Computed values

| compound | space group | system | functional | remark | result | experimental value |
|---|---|---|---|---|---|---|
| ZrY₂C₃ | I4/mmm | - | MACE-MPA-0 (machine-learned potential) | - | lowest optical phonon frequency at Γ (imaginary shown as negative) -64.99 cm^-1 | - |
| Ga₂MgSe₂Te₂ | P1 | - | PET-OMat-S (machine-learned potential) | without LO-TO splitting | highest-frequency Γ mode without LO–TO splitting 265 cm^-1 | - |
| kesterite Cu2ZnSnSe4 | I-4 | at 1.5 GPa | r²SCAN | - | lowest optical phonon frequency at Γ (imaginary shown as negative) 58.71 cm^-1; average κ_L at 300 K 7.705 W m⁻¹ K⁻¹; basal-plane (⊥ c) lattice thermal conductivity at T = 300 K 7.607 W m⁻¹ K⁻¹; κ_L along the c axis at 300 K 7.901 W m⁻¹ K⁻¹; mean κ_lat of the monoisotopic crystal at T = 300 K 7.790 W m⁻¹ K⁻¹ | Cu2ZnSnSe4 (I-4) at ambient pressure: thermal conductivity = 3.2 W/(m K) |
| Ta2NbC3 | Amm2 | - | HISS | - | average volume per atom 11.3 Å3/atom | - |
| Ba2TiS2Te2 | I4/mmm | - | PBEsol | - | average volume per atom 28.3 Å3/atom | - |
| AsTeCl | P6₃mc | - | r²SCAN+D3(BJ) | - | lowest optical phonon frequency at Γ (imaginary shown as negative) 24.97 cm^-1 | - |
| Cu₂CaP | I4̄m2 | - | PBEsol | without LO-TO splitting | highest-frequency Γ mode without LO–TO splitting 370 cm^-1 | - |
| PbSi₂Ge | Cm | - | r²SCAN | - | enthalpy of formation 0.26 eV/atom | - |
| MoCoN₂ | P6₃/mmc | on the lattice of CdMoN2 | r²SCAN | - | mean nearest-neighbour distance 2.211 Å; average of the 6 shortest interatomic distances from the Co site 2.368 Å | - |
| InBi₂O₄F | C2/m | - | PBEsol | - | lowest optical phonon frequency at Γ (imaginary shown as negative) 56.17 cm^-1; average ε_∞ 6.043; polarization-averaged long-wavelength refractive index 2.458 | - |
| Zn₃AuPt₂ | P4/mmm | - | PBEsol | - | enthalpy of formation -0.45 eV/atom | - |
| Sc₃LuN₄ | P4̄3m | - | r²SCAN | - | average volume per atom 15.1 Å3/atom | - |
| A15 Nb₃Si | Pm3̄n | - | HSE06 | - | average volume per atom 16.4 Å3/atom | Nb3Si (Pm-3m): volume = 18.79 Å³/atom (diffraction) |
| Cd₂SrBaO₂S₂ | P3m1 | - | HSE06 | - | calculated lowest direct bandgap 3.045 eV | - |
| Zr₄CN | Cmmm | -1% biaxial strain in the (010) plane | r²SCAN | - | electronic DOS in a window of about ±0.2 eV centered on the Fermi energy 0.559 states/eV per atom; strain energy per atom 3.998 meV/atom; average in-plane stress (σ_xx + σ_yy)/2 (tensile > 0) -3.871 GPa | - |
| NaCs₃Se | Pm3̄m | - | HSE06 | - | calculated energy gap 0.62 eV | - |
| LaGa4 | I4/mmm | - | r²SCAN | - | average volume per atom 20.4 Å3/atom | - |
| SnCdSSe | P6̄m2 | on the lattice of CdPbSSe | HISS+SOC | - | calculated energy gap 0.59 eV | - |
| Ag₂Sr₂SiGe | P4mm | - | PET-MAD-S 1.6 (machine-learned potential) | - | lowest optical phonon frequency at Γ (imaginary shown as negative) 83.44 cm^-1 | - |
| chalcopyrite magnesium germanium phosphide | - | - | HSE06 | - | enthalpy of formation -0.38 eV/atom | - |
| ordered Hf₀.₅Ti₀.₅Ag | P4mm | - | MACE-MPA-0 (machine-learned potential) | without LO-TO splitting | highest-frequency Γ mode without LO–TO splitting 233 cm^-1 | - |
| Cs2SeF2Br4 | I4/mmm | - | r²SCAN | - | average volume per atom 33.2 Å3/atom | - |
| GaScF₆ | R3̄ | - | HLE17 | - | CBM effective mass 2.61 m₀ | - |
| TiCaSb₂ | R3m | - | MACE-MPA-0 (machine-learned potential) | without LO-TO splitting | highest-frequency Γ mode without LO–TO splitting 200 cm^-1 | - |
| BaSi2 | P4332 | +1% uniaxial strain along [001] | HSE06 | - | lowest optical phonon frequency at Γ (imaginary shown as negative) 55.99 cm^-1 | - |
| CuAuYMg | F4̄3m | - | PBEsol | - | lowest optical phonon frequency at Γ (imaginary shown as negative) 70.92 cm^-1; electronic mean free path at T = 300 K 4.193 nm | - |
| Cu3AuI4 | P-43m | - | r²SCAN | - | enthalpy of formation -0.23 eV/atom | - |
| SnZnScMg | F4̄3m | - | r²SCAN+rVV10 | - | calculated energy gap 0.00 eV | - |
| Al₃In₂As₂Sb₃ | Imm2 | - | PBEsol | - | lowest optical phonon frequency at Γ (imaginary shown as negative) 36.74 cm^-1 | - |
| AuPt₂ | Fmmm | - | LDA | - | electronic DOS in a window of about ±0.4 eV centered on the Fermi energy 1.119 states/eV per atom | - |
| Pt₂HfSe₅Te | P3m1 | - | LDA | - | electronic DOS in a window of about ±0.2 eV centered on the Fermi energy 0.141 states/eV per atom | - |
| InAg₂BS₄ | I4̄ | +3% biaxial strain in the (001) plane | rMS-RPBEl | - | calculated energy gap 1.30 eV | - |